r²SCAN+rVV10 gives Cl replacing I in orthorhombic AuI (gold(I) iodide) (Fddd, no. 70) (substitution level 1/16) a calculated widest gap near the Fermi level of 2.091 eV and a calculated gap between filled and empty levels of 2.091 eV.
DFT (LDA) gives a neutral P vacancy in SrLaPSe (R3m) (28-atom cell) (remark: doubtful) a largest spin moment on one atom of 0.011 μB.
DFT-PBEsol predicts that Mn substituting for Sn in 4H-SnS2 (P63mc) (1 in 18) has a calculated widest gap near the Fermi level of 0.718 eV and a calculated gap between filled and empty levels of 0.718 eV. In the lab, undoped SnS2 (4-layer polytype, P63mc) shows a band gap of 2.22 eV (optical absorption).
MACE-MPA-0 (machine-learned potential) gives tetragonal CaPbTe2 (P4/mmm, no. 123) a shear modulus (Hill average) of 21.44 GPa, a Young's modulus (Hill average) of 53.87 GPa, an elastic constant C11 of 62.16 GPa, an elastic constant C12 of 33.34 GPa, an elastic constant C13 of 14.28 GPa and an elastic constant C33 of 83.53 GPa.
DFT (r2SCAN) gives trigonal TaTi3Pt2Al6 (P3m1, no. 156) a density of states within about 0.4 eV of the Fermi level of 0.611 states/eV per atom, a spin polarisation near the Fermi level of -10.39 %, a largest spin moment on one atom of 0.827 μB and an energy of mixing from Ta2PtAl3 and Ti2PtAl3 in the P63/mmc structure of 17.37 meV/atom.
DFT (r2SCAN) gives the orthorhombic YTaN2O (110) surface (Pmc2_1, no. 26) (12.5 Å slab) an electron affinity of 3.3 eV.
SOGGA predicts that the (100) surface of CaTaNO2 (I4/mcm) (8.1 Å film) (remark: doubtful: it includes the strain energy of another functional's geometry) has a surface energy of 1.3 J/m2.
DFT-PBEsol predicts that B replacing C (next to 1 Al and 3 W) in trigonal WAlC2 (P3m1, no. 156) (substitution level 1/18) has a density of states within about 0.4 eV of the Fermi level of 0.357 states/eV per atom.
DFT (r2SCAN) predicts that orthorhombic CdNb2O6 (cadmium metaniobate) (Amm2, no. 38) has a formation energy of -2.4 eV/atom.
hybrid DFT (HSE06) gives a neutral Te-site vacancy (site 3 of 7) in rhombohedral Cd6HgTe7 (R3m, no. 160) (cell size N_atoms = 42) a mean outward shift of the defect site's first shell of neighbours of -0.374 Å and a largest shift of a host atom of 0.799 Å.
DFT (r2SCAN) gives the (001) surface of Pb4CdS5 (I4/m) (5.9 Å film) a surface energy of 0.2 J/m2.
DFT-PBEsol predicts that tetragonal Hf3RhCo2 (P4/mmm, no. 123) has a bulk modulus of 167 GPa.
DFT (r2SCAN) gives a neutral Cl antisite on the In site in cubic MgInCl3 (Pm-3m, no. 221) (cell size N_atoms = 40) (remark: doubtful: the cell's symmetry or starting geometry may have kept it from a lower structure) a mean outward shift of the defect site's first shell of neighbours of 0.164 Å and a largest shift of a host atom of 0.164 Å.
DFT (r2SCAN) gives Se replacing Ru in C54 RuAl2 (substitution level 1/8) a lattice constant a of 4.686 Å, a lattice constant b of 8.065 Å, a lattice constant c of 9.024 Å, a mean distance from the doped site to its 10 nearest neighbours of 2.725 Å and a change in volume per atom of 3.407 %.
r²SCAN+D3(BJ) gives Cl substituting for S (site 4 of 5) in Sn4S5Te3 (P3m1) (1 in 15) a density of states within about 0.4 eV of the Fermi level of 0.338 states/eV per atom.
DFT-PBEsol gives a (101)-oriented film of Ti3TaMn2 (~11 Å thick, indexed on the ordered crystal's axes, outermost Mn replaced by Cr) a density of states within about 0.2 eV of the Fermi level of 0.958 states/eV per atom, a spin polarisation near the Fermi level of -6.36 % and a largest spin moment on one atom of 2.719 μB.
WC gives the tetragonal Ni7GaP2 (100) surface (I4/mmm, no. 139) (7.2 Å slab) (remark: doubtful: it includes the strain energy of another functional's geometry) a surface energy of 2.2 J/m2.
hybrid DFT (HSE06) predicts that a neutral Ga antisite on the Mg site in trigonal Mg3Y3PdCuGa (P3, no. 143) (cell size N_atoms = 27) has a density of states within about 0.4 eV of the Fermi level of 0.572 states/eV per atom.
hybrid DFT (HSE06) gives the orthorhombic CaZn2AlSi (010) surface (Imm2, no. 44) (12.3 Å slab) a work function of 3.8 eV.
DFT (r2SCAN) gives the tetragonal SrCaTi2O6 (100) surface (I-42m, no. 121) (8.1 Å slab) an ionization energy of 6.4 eV.
r²SCAN+D3(BJ) predicts that Te replacing Se (6-fold site) in rhombohedral As4Se3 (tetraarsenic triselenide) (R-3m, no. 166) (substitution level 1/21) has a lattice constant a of 3.752 Å, a lattice constant c of 40.19 Å, a mean distance from the doped site to its 6 nearest neighbours of 2.869 Å and a change in volume per atom of 1.880 %.
HISS predicts that hexagonal Sc3AlN2 (P6_3/mmc, no. 194) has a density of states within about 0.4 eV of the Fermi level of 0.252 states/eV per atom.
vdW-DF-C09 gives a neutral Ga-on-Zn antisite (next to 4 Mg and 8 Pd) in MgPd4Zn2Ga (P4/mmm) (32-atom cell) a density of states within about 0.4 eV of the Fermi level of 0.320 states/eV per atom.
rev-vdW-DF2 predicts that trigonal VSn2Se6 (P-31m, no. 162) (remark: doubtful: the cells may differ in a second way, such as a distortion that only some of them made, so their differences needn't come from the stated change) has a density of states within about 0.2 eV of the Fermi level of 0.524 states/eV per atom.
DFT (r2SCAN) predicts that the orthorhombic Y2ScAu (100) surface (Imm2, no. 44) (3.6 Å slab) has a mean distance to the nearest neighbour of 2.827 Å, a distance between the film's outermost nuclei of 2.209 Å and a shortest distance between two atoms of 2.731 Å.
r²SCAN+rVV10 predicts that monoclinic Ge2Bi2Se5 (Cm, no. 8) has a mean electron effective mass of 0.17 m_e.
DFT (r2SCAN) predicts that Pb replacing In in rhombohedral YTl2InBr6 (R3, no. 146) (substitution level 1/4) has a substitution energy of 0.8 eV.
hybrid DFT (HSE06) gives the trigonal SrSn2Ge2 (11-20) surface (P-3m1, no. 164) (9.6 Å slab) a calculated band gap of 0.0 eV.
DFT (r2SCAN) gives C replacing N in cubic RhCo3N (Pm-3m, no. 221) (substitution level 1/8) (remark: doubtful) a net spin moment of the cell of 52.77 μB.
HSE06+D3 gives monoclinic PtGeS4 (P2/m, no. 10) a lattice constant a of 5.665 Å, a lattice constant b of 3.463 Å, a lattice constant c of 5.955 Å, a density of 5.629 g/cm³, a mean distance to the nearest neighbour of 2.361 Å and a mean distance from Pt to its 6 nearest neighbours of 2.361 Å.
DFT (r2SCAN) gives Se replacing S (site 2 of 3) in monoclinic Sr2Hf3S8 (C2/m, no. 12) (substitution level 1/16) a substitution energy of 0.4 eV.
DFT-PBEsol predicts that a neutral In-site vacancy in rhombohedral Pd3Au2In2 (R-3m, no. 166) (cell size N_atoms = 28) has a density of states within about 0.4 eV of the Fermi level of 0.399 states/eV per atom.